{"compound": "VRuO₂F₆", "space_group": "P2₁, monoclinic", "system": "transition: Néel", "method": "r2SCAN+U fit to orders, mean field", "mean-field Néel temperature by the fit to orders [K]": 889}
{"compound": "Al₂BaO₄", "space_group": "P6̄2c, hexagonal", "method": "DFT (r2SCAN)", "density [g/cm³]": 4.07, "cohesive energy [eV/atom]": 6.27, "observed": "Al2BaO4 (P63): density = 3.99 g/cm³"}
{"compound": "BaFe2O4", "space_group": "I-4", "method": "r2SCAN+U", "volume [Å³/atom]": 17.3, "observed": "BaFe2O4 (Cmc21): volume = 15.40 Å³/atom (diffraction)"}
{"compound": "Mn3SbO6", "space_group": "P1", "method": "r2SCAN+rVV10", "volume [Å³/atom]": 11.2}
{"compound": "Rh₂Os₉W₄Ta₅", "space_group": "I4/m, tetragonal", "method": "DFT (PBE)", "energy of formation [eV/atom]": -0.11}
{"compound": "WFe₃N₄", "space_group": "Pmn2₁, orthorhombic", "method": "r2SCAN+rVV10", "net moment [μB/atom]": 0.00}
{"compound": "M-type LuTaO4", "space_group": "C2/c", "method": "hybrid DFT (HSE06)", "volume [Å³/atom]": 11.9, "observed": "LuTaO4 (P2/c): volume = 11.92 Å³/atom (diffraction)"}
{"compound": "RuSr₃N₃", "space_group": "P6₃/m, hexagonal", "system": "double counting: fixed, kelvin: 600", "method": "PBEsol+DMFT at 600 K with a fixed double counting", "magnetic ions' share of the states at the poorer edge of the gap by DMFT, taken as 0 if there is no gap or a wide band sets it [%]": 0.0}
{"compound": "CoCl₂", "space_group": "Imma, orthorhombic", "method": "r2SCAN+rVV10", "density [g/cm³]": 3.53, "energy above competing phases [meV/atom]": 11, "cohesive energy [eV/atom]": 3.60, "observed": "CoCl2 (R-3m): cohesive energy = 3.47 eV per atom; CoCl2 (hexagonal, R-3m): density = 3.356 g/cm³ (298 K)"}
{"compound": "MgBa₃N", "space_group": "P6₃/mmc, hexagonal", "method": "r2SCAN+rVV10", "largest atomic moment [μB]": 0.03, "magnetisation [T]": 0.02, "size of the spin polarisation at Fermi level [%]": 23, "lead of parallel spins over the best other order [meV per magnetic atom]": 32.1}
{"compound": "SnBeLi₂S₄", "space_group": "I4̄, tetragonal", "method": "DFT (r2SCAN)", "net moment [μB/atom]": 0.00}
{"compound": "CrFeBr₄", "space_group": "Pc, monoclinic", "method": "r2SCAN+U+rVV10", "volume [Å³/atom]": 26.1}